At the revPBE level, a sheet of Cr2O2BrCl shows a net magnetization of 1.00 Bohr magnetons per atom.
According to SCAN, the Sc(Ca) defect in monoclinic CaCH₂O₃Cl [C2/m] (site fraction 1/4) has a M_tot per cell of 1 μB and a maximum atom-resolved spin moment of 0.150 μB.
According to r2SCAN+rVV10, a 2D slab of massicot (PbO) (2 layers thick) (remark: doubtful) has a directionally averaged hole effective mass (harmonic mean) of 2.542 m0.
According to PBE+D3(BJ), monoclinic ordered Sb₂Se₀.₅Te₂.₅(010) [Cm] (8.5 Å slab) (remark: doubtful: it includes the strain energy of another functional's geometry) has a surface energy γ of 0.57 J m-2.
According to PBE0@PBE, hexagonal ordered W₀.₇₅Mo₀.₂₅S₂ [P-6m2] has a calculated largest eigenvalue gap in the neighborhood of the Fermi level of 2.050 eV and a calculated energy separation between the highest filled and lowest empty states of 2.050 eV. When W0.75Mo0.25S2 (alloy, P63/mmc) is measured, the optical gap is 1.9 eV (1 layer, reflectance contrast at room temperature).
According to r²SCAN, hexagonal MoP(11-20) [P-6m2] (8.0 Å slab) has a surface energy γ of 2.60 J m-2.
According to revPBE+D3(BJ), a (11-20) film of MgZnSe2 (about 10 Å thick, with Te for the outermost Se) has an electron affinity of 3.25 eV.
At the r²SCAN level, the C(N) defect in gamma-Ge₃N₄ (12.5% C substitution) shows a calculated largest eigenvalue gap in the neighborhood of the Fermi level of 1.661 eV and a calculated energy separation between the highest filled and lowest empty states of 0.000 eV.